First-principles data

Rh2PdAuNi4Ge4 (space group I4mm), (001) in-plane biaxial strain of +1.6% / PET-OMAD-S (machine-learned potential) (remark: without LO-TO splitting) / highest-frequency Γ mode without LO–TO splitting: 307 cm-1
bismuth niobate (space group Cmc21), (001) in-plane biaxial strain of +1% / DFT-PBEsol (remark: without LO-TO splitting) / highest-frequency Γ mode without LO–TO splitting: 858 cm-1 [expt.: unstrained BiNbO4 (Pnna): highest zone-centre phonon = 894 cm⁻¹ (powder, Raman scattering at room temperature)]
SrCdBiF (space group P4/nmm), uniaxial strain ∥ [110]: -1% / DFT-HSE06 / computed direct band gap: 0.904 eV / E(ε) − E(0): 0.340 meV/atom / uniaxial stress σ (positive in tension): -0.440 GPa
CsRbHg2Bi2 (space group P4mm) / HISS+SOC / cell volume per atom: 39.5 Å³/atom
Zr2CrN (space group R-3m) / PBEsol+SOC / net magnetic moment μ: 0.83 μ_B/atom
Cu4Sn2Se3STe2 (space group P1) / DFT-HSE06 / cell volume per atom: 24.7 Å³/atom
Si2N2O (space group Cmc21), +1.12% shear strain between [001] and [100] / DFT-PBEsol / static relative permittivity: 6.3 [expt.: unstrained Si2N2O (Cmc21): static permittivity = 4.8 (ceramic, at 10 GHz)]
NaZnAs (space group P63/mmc) / DFT-PBEsol / lowest optical-branch frequency at the BZ center (negative for an imaginary mode): 44.47 cm-1
chalcopyrite zinc silicon arsenide (space group I-42d) / DD-RSH-CAM / computed band-gap energy: 1.73 eV [expt.: band gap = 1.7 eV (chalcopyrite, 300 K, direct)]
Sc2ZrZn (space group P4/mmm) / DFT-PBEsol (remark: doubtful) / mean Fermi speed: 2.346 10⁵ m/s
InGa2AlP4 (space group I-4) / DFT (LDA) / cell volume per atom: 21.1 Å³/atom
Pd2Cu2InSn (space group I4mm) / DFT-r2SCAN / cell volume per atom: 16.6 Å³/atom